inverse Heusler Mn2CoGa: calculated and measured properties

### Band gap
| source | value | notes |
|---|---|---|
| HISS | 0.00 eV | calculated |
| r²SCAN | 0.00 eV | calculated |
| HSE06 | 0.00 eV | calculated |
| PBEsol+DMFT | 0.00 eV | calculated |
| PBE | 0.00 eV | calculated |
| measured | 0 eV | metallic, no gap |

### Net moment
| source | value | notes |
|---|---|---|
| PBE | 0.502 μB/atom | calculated |
| measured | 0.5125 μB | saturation moment per atom, polycrystal, 5 K, SQUID VSM magnetisation |
| measured | 0.512 μB/atom | at 2 K, by magnetometry, on a single crystal |